Calculations on Li3PSe4 (Pmn21, orthorhombic) with PBEsol yield a cell volume per atom of 23 Å^3/atom.
With PBEsol, we obtain for RbLiSe (P4/nmm) a modulus of rigidity (Hill average) of 14.34 GPa, an E_Hill of 35.87 GPa, a C11 of 47.63 GPa, a C12 of 10.78 GPa and a C13 of 15.97 GPa.
Calculations on Ti3Ru (Immm, orthorhombic) (on the lattice of Zr3Ru) with HSE06 yield a DOS near EF (about ±0.2 eV) of 0.847 states/eV per atom and an average band velocity magnitude at EF of 2.252 10⁵ m/s.
Calculations on LiInS2 (Pmn21, orthorhombic) with r2SCAN+D3(BJ)-ATM yield a computed band-gap energy of 1.7 eV. Experimentally, LiInS2 (orthorhombic wurtzite-type (beta-NaFeO2 type), Pna21) has a band gap of 3.72 eV (single crystal, 80 K, optical absorption edge).